{"formula": "LaH2F", "sg": "P6/mmm, no. 191", "xc": "GGA-PBEsol", "unit-cell parameter a [Å]": 4.143, "lattice parameter c [Å]": 4.614, "D_calc [g/cc]": 3.871, "average nearest-neighbor distance [Å]": 2.350, "minimum first-shell distance around F [Å]": 2.307, "longest center-to-vertex distance in the F coordination polyhedron [Å]": 2.307}
{"formula": "CdCo2O3", "sg": "C2/m, no. 12", "case": "(001) in-plane biaxial strain of -1%", "xc": "GGA-PBE", "unit-cell parameter a [Å]": 5.490, "cell parameter along the b axis [Å]": 3.104, "lattice parameter c [Å]": 7.488, "D_calc [g/cc]": 7.245, "average nearest-neighbor distance [Å]": 2.115, "minimum first-shell distance around Cd [Å]": 2.363}
{"formula": "Ga4PAs3", "sg": "Cm, no. 8", "xc": "GGA-PBE", "unit-cell parameter a [Å]": 13.33, "cell parameter along the b axis [Å]": 4.023, "lattice parameter c [Å]": 6.960, "D_calc [g/cc]": 4.831, "average nearest-neighbor distance [Å]": 2.437, "angle β between the conventional lattice vectors a and c [deg]": 100.1}
{"formula": "HfZr2O6", "sg": "C2, no. 5", "xc": "GGA-PBEsol", "unit-cell parameter a [Å]": 10.66, "cell parameter along the b axis [Å]": 6.189, "lattice parameter c [Å]": 6.773, "D_calc [g/cc]": 3.395, "average nearest-neighbor distance [Å]": 1.945, "angle β between the conventional lattice vectors a and c [deg]": 90.00}
{"formula": "NbV2Si6", "sg": "C222", "case": "at 4 GPa", "xc": "GGA-PBEsol", "unit-cell parameter a [Å]": 4.614, "cell parameter along the b axis [Å]": 7.927, "lattice parameter c [Å]": 6.374, "D_calc [g/cc]": 5.175, "average nearest-neighbor distance [Å]": 2.477, "minimum first-shell distance around V [Å]": 2.475}
{"formula": "Cu3Al5", "sg": "Pmm2, no. 25", "xc": "GGA-PBE", "unit-cell parameter a [Å]": 3.793, "cell parameter along the b axis [Å]": 5.603, "lattice parameter c [Å]": 5.435, "D_calc [g/cc]": 4.680, "average nearest-neighbor distance [Å]": 2.638, "minimum first-shell distance around Cu [Å]": 2.620}
{"formula": "Si6C5Ge", "sg": "Cm", "case": "+1.2% biaxial strain in the (001) plane", "xc": "GGA-PBE", "unit-cell parameter a [Å]": 14.40, "cell parameter along the b axis [Å]": 3.210, "lattice parameter c [Å]": 6.506, "D_calc [g/cc]": 3.418, "average nearest-neighbor distance [Å]": 1.951, "minimum first-shell distance around Ge [Å]": 2.245}
{"formula": "Cr2Ti4O11", "sg": "C2/m, no. 12", "xc": "PBE+U", "unit-cell parameter a [Å]": 15.05, "cell parameter along the b axis [Å]": 3.478, "lattice parameter c [Å]": 10.20, "angle β between the conventional lattice vectors a and c [deg]": 130.1}
{"formula": "HfTaAl3C4", "sg": "P-6m2", "xc": "GGA-PBEsol", "unit-cell parameter a [Å]": 3.292, "lattice parameter c [Å]": 21.68, "D_calc [g/cc]": 7.973, "average nearest-neighbor distance [Å]": 2.068, "minimum first-shell distance around Ta [Å]": 2.224, "longest center-to-vertex distance in the Ta coordination polyhedron [Å]": 2.404}
{"formula": "ZrO2", "sg": "Pca21", "case": "-1% biaxial strain in the (100) plane", "xc": "GGA-PBEsol", "unit-cell parameter a [Å]": 5.297, "cell parameter along the b axis [Å]": 5.004, "lattice parameter c [Å]": 5.023, "D_calc [g/cc]": 6.148, "average nearest-neighbor distance [Å]": 2.059, "minimum first-shell distance around O [Å]": 2.028, "experiment": "ZrO2 (Pca21): a = 5.26, b = 5.068, c = 5.077 Å (diffraction, on the paper's own axes); unstrained ZrO2 (phase not stated): density 6.1 g/cm³ (ceramic, approximate value)"}
{"formula": "Mg3Cd2O5", "sg": "Immm, no. 71", "xc": "GGA-PBEsol", "unit-cell parameter a [Å]": 3.088, "cell parameter along the b axis [Å]": 4.437, "lattice parameter c [Å]": 15.86, "D_calc [g/cc]": 5.772, "average nearest-neighbor distance [Å]": 2.139, "minimum first-shell distance around Cd [Å]": 2.226}
{"formula": "Ga2TeSe", "sg": "P3m1", "case": "P3m1 order with 0% unlike pairs", "xc": "PBE+D3(BJ)", "unit-cell parameter a [Å]": 3.937, "lattice parameter c [Å]": 16.16, "D_calc [g/cc]": 5.299, "average nearest-neighbor distance [Å]": 2.517}
{"formula": "MnCoC2O6", "sg": "R-3", "case": "-0.75% biaxial strain in the (0001) plane", "xc": "GGA-PBE", "unit-cell parameter a [Å]": 4.709, "lattice parameter c [Å]": 15.51, "D_calc [g/cc]": 3.911, "average nearest-neighbor distance [Å]": 1.470, "minimum first-shell distance around O [Å]": 1.299, "longest center-to-vertex distance in the O coordination polyhedron [Å]": 1.299}
{"formula": "IrRhCo2", "sg": "P2/m", "xc": "GGA-PBEsol", "unit-cell parameter a [Å]": 2.592, "cell parameter along the b axis [Å]": 4.249, "lattice parameter c [Å]": 4.626, "D_calc [g/cc]": 13.47, "average nearest-neighbor distance [Å]": 2.453, "angle β between the conventional lattice vectors a and c [deg]": 91.84}
{"formula": "Zr9V4Co", "sg": "P63/mmc", "xc": "GGA-PBE", "unit-cell parameter a [Å]": 8.847, "lattice parameter c [Å]": 8.045}
{"formula": "Zr3HfO8", "sg": "Amm2, no. 38", "case": "(001) in-plane biaxial strain of +0.75%", "xc": "GGA-PBEsol", "unit-cell parameter a [Å]": 3.606, "cell parameter along the b axis [Å]": 7.211, "lattice parameter c [Å]": 10.30, "D_calc [g/cc]": 7.196, "average nearest-neighbor distance [Å]": 2.078, "minimum first-shell distance around O [Å]": 2.068}
{"formula": "PdNiGe2", "sg": "P21/m", "case": "-3% biaxial strain in the (001) plane", "xc": "DFT-LDA", "unit-cell parameter a [Å]": 5.342, "cell parameter along the b axis [Å]": 3.363, "lattice parameter c [Å]": 6.178, "D_calc [g/cc]": 9.288, "average nearest-neighbor distance [Å]": 2.355, "minimum first-shell distance around Ni [Å]": 2.299}
{"formula": "In4YSc3N8", "sg": "P3m1, no. 156", "case": "(11-20) in-plane biaxial strain of -1%", "xc": "r²SCAN", "unit-cell parameter a [Å]": 3.587, "lattice parameter c [Å]": 21.69, "D_calc [g/cc]": 5.406, "average nearest-neighbor distance [Å]": 2.133, "minimum first-shell distance around Y [Å]": 2.184, "longest center-to-vertex distance in the Y coordination polyhedron [Å]": 2.318}
{"formula": "CuBiAsCl", "sg": "R3m", "case": "at 1 GPa", "xc": "PBE+D3(BJ)", "unit-cell parameter a [Å]": 3.862, "lattice parameter c [Å]": 24.09, "D_calc [g/cc]": 6.130, "average nearest-neighbor distance [Å]": 2.437, "minimum first-shell distance around As [Å]": 2.334, "longest center-to-vertex distance in the As coordination polyhedron [Å]": 2.334}
{"formula": "Ba2ZrTiO6", "sg": "P4/mmm, no. 123", "case": "uniaxial strain ε = -1.2% along [110]", "xc": "GGA-PBE", "unit-cell parameter a [Å]": 4.129, "lattice parameter c [Å]": 8.247, "D_calc [g/cc]": 6.021, "average nearest-neighbor distance [Å]": 2.193, "minimum first-shell distance around O [Å]": 1.965, "longest center-to-vertex distance in the O coordination polyhedron [Å]": 2.159}
{"formula": "TaNbN2", "sg": "P2/m, no. 10", "case": "pressurized to 6 GPa", "xc": "DFT-LDA", "unit-cell parameter a [Å]": 5.320, "cell parameter along the b axis [Å]": 3.066, "lattice parameter c [Å]": 7.503, "D_calc [g/cc]": 12.29, "average nearest-neighbor distance [Å]": 2.142, "minimum first-shell distance around Nb [Å]": 2.169}
{"formula": "Sr2MgMoO6", "sg": "I4/m, no. 87", "xc": "GGA-PBEsol", "unit-cell parameter a [Å]": 5.532, "lattice parameter c [Å]": 7.948, "D_calc [g/cc]": 5.345, "average nearest-neighbor distance [Å]": 2.059, "minimum first-shell distance around Mo [Å]": 1.911, "longest center-to-vertex distance in the Mo coordination polyhedron [Å]": 1.917, "experiment": "a = 5.571, c = 7.923 Å (298 K, neutron powder diffraction)"}
{"formula": "Fe3Co3Si2", "sg": "R3m, no. 160", "case": "(0001) in-plane biaxial strain of +0.5%", "xc": "DFT-LDA", "unit-cell parameter a [Å]": 3.899, "lattice parameter c [Å]": 18.96, "D_calc [g/cc]": 7.993, "average nearest-neighbor distance [Å]": 2.366, "minimum first-shell distance around Co [Å]": 2.356, "longest center-to-vertex distance in the Co coordination polyhedron [Å]": 2.399}
{"formula": "GaAl2As2Sb", "sg": "P3m1, no. 156", "xc": "GGA-PBEsol", "unit-cell parameter a [Å]": 4.129, "lattice parameter c [Å]": 10.12, "D_calc [g/cc]": 4.392, "average nearest-neighbor distance [Å]": 2.492}
{"formula": "ScCrBC", "sg": "Pmmn", "xc": "GGA-PBE", "unit-cell parameter a [Å]": 3.277, "cell parameter along the b axis [Å]": 9.367, "lattice parameter c [Å]": 5.680}
{"formula": "Hf2ZrNbO8", "sg": "Amm2, no. 38", "case": "uniaxial strain ε = +0.75% along [100]", "xc": "GGA-PBEsol", "unit-cell parameter a [Å]": 3.587, "cell parameter along the b axis [Å]": 7.093, "lattice parameter c [Å]": 10.20, "D_calc [g/cc]": 8.565, "average nearest-neighbor distance [Å]": 2.059, "minimum first-shell distance around Zr [Å]": 2.078}
{"formula": "Mo2As2O", "sg": "R-3m, no. 166", "xc": "r²SCAN", "unit-cell parameter a [Å]": 4.247, "lattice parameter c [Å]": 19.19, "D_calc [g/cc]": 5.946, "average nearest-neighbor distance [Å]": 2.115, "minimum first-shell distance around O [Å]": 1.890, "longest center-to-vertex distance in the O coordination polyhedron [Å]": 1.890}
{"formula": "TiGe2O6", "sg": "C2, no. 5", "xc": "GGA-PBEsol", "unit-cell parameter a [Å]": 9.505, "cell parameter along the b axis [Å]": 4.976, "lattice parameter c [Å]": 5.767, "D_calc [g/cc]": 3.522, "average nearest-neighbor distance [Å]": 1.753, "angle β between the conventional lattice vectors a and c [deg]": 91.48}
{"formula": "Cu12As4S13", "sg": "I-43m", "xc": "GGA-PBEsol", "unit-cell parameter a [Å]": 10.05, "D_calc [g/cc]": 4.841, "average nearest-neighbor distance [Å]": 2.228, "minimum first-shell distance around Cu [Å]": 2.204, "longest center-to-vertex distance in the Cu coordination polyhedron [Å]": 2.261, "experiment": "a = 10.19 Å (tetrahedrite, 298 K, X-ray diffraction), density 4.642 g/cm³ (tetrahedrite, 298 K, X-ray diffraction)"}
{"formula": "Lu6AuCd", "sg": "Pm-3, no. 200", "case": "pressurized to 4 GPa", "xc": "GGA-PBE", "unit-cell parameter a [Å]": 5.788, "D_calc [g/cc]": 11.64, "average nearest-neighbor distance [Å]": 2.963, "minimum first-shell distance around Lu [Å]": 2.872, "longest center-to-vertex distance in the Lu coordination polyhedron [Å]": 3.544, "volume change [%]": -6.267}
{"formula": "ScNbO4", "sg": "P-4m2, no. 115", "case": "pressurized to 4 GPa", "xc": "GGA-PBEsol", "unit-cell parameter a [Å]": 3.464, "lattice parameter c [Å]": 5.103, "D_calc [g/cc]": 5.473, "average nearest-neighbor distance [Å]": 2.002, "average Sc-site bond length (4 nearest neighbors) [Å]": 2.037}
{"formula": "GaAlN2", "sg": "Cm, no. 8", "case": "(001) in-plane biaxial strain of +2%", "xc": "GGA-PBE", "unit-cell parameter a [Å]": 11.88, "cell parameter along the b axis [Å]": 3.237, "lattice parameter c [Å]": 7.429, "D_calc [g/cc]": 4.510, "average nearest-neighbor distance [Å]": 1.937, "minimum first-shell distance around Ga [Å]": 1.961}